Computed values

1. CsCrS2 [R-3m]: PBEsol arithmetic mean of the Voigt and Reuss shear moduli 36.07 GPa, VRH-averaged elastic modulus E 90.03 GPa, C11 112.8 GPa, C12 31.24 GPa, C13 33.48 GPa, C33 114.2 GPa
2. trigonal PtOSe [#156]: rVV10 ρ 10.17 g/cm³, mean nearest-neighbor separation 2.326 Å, lattice parameter a 3.519 Å, lattice parameter c 4.413 Å, ⟨dNN⟩ (Se site, 6-fold coordination) 2.663 Å
3. monoclinic ordered Hf0.25Ti0.75O2 [#3], +3% biaxial strain in the (001) plane: PBE directional harmonic mean hole mass ⟨1/mh*⟩⁻¹ 1.765 m₀
4. tetragonal Li2BaTa2O7 [#139], +1.5% uniaxial strain along [110], other dimensions held: PBEsol energy relative to the unstrained structure 2.388 meV per atom, uniaxial stress σ (positive in tension) 4.672 GPa
5. Sb2TaNbTe8, free-standing 2D crystal: PBEsol formation energy from the elements -0.09 eV/atom
6. orthorhombic ordered W0.25Mo0.75Te2 [#25], +1% biaxial strain in the (010) plane: rVV10 distance from Mo to its farthest first-shell neighbor 2.776 Å, ε⊥ (normal to the (010) plane) -0.554 %
7. monoclinic HfSn3O8 [#12], +1.6% biaxial strain in the (001) plane: PBEsol computed E_gap 1.76 eV
8. trigonal Se (selenium) [#152]: r2SCAN+D4 (remark: doubtful: it relaxed to a cell whose proportions differ from the given one's by over 8%) arithmetic mean of the Voigt and Reuss shear moduli 10.23 GPa, VRH-averaged elastic modulus E 25.90 GPa, C11 19.36 GPa, C12 7.31 GPa, C13 18.92 GPa [expt.: shear modulus 6.46 GPa (gray), Young's modulus 23.4 GPa (hexagonal, isotropic average from single-crystal elastic constants, ultrasonics), C11 19.8 GPa (at room temperature, on a single crystal), C12 7.1 GPa (hexagonal, single crystal, 300 K), C13 20.2 GPa (at room temperature, on a single crystal)]
9. hexagonal Na6CSe [#187]: PBEsol volume 22.4 Å3/atom
10. tetragonal ordered W0.5Mo0.5O3 [#99], -2% biaxial strain in the (001) plane: PBEsol ε⊥ (normal to the (001) plane) 2.322 %
11. tetragonal Sr2ZnN2 [#139]: PBE volume 19.4 Å3/atom [expt.: volume 19.24 Å³/atom (diffraction)]
12. cubic Ag2Se (silver selenide) [#225], -2.4% biaxial strain in the (001) plane: PBE+D3(BJ) energy relative to the unstrained structure 0.361 meV per atom, direction-averaged in-plane stress σip (positive for tension) -0.136 GPa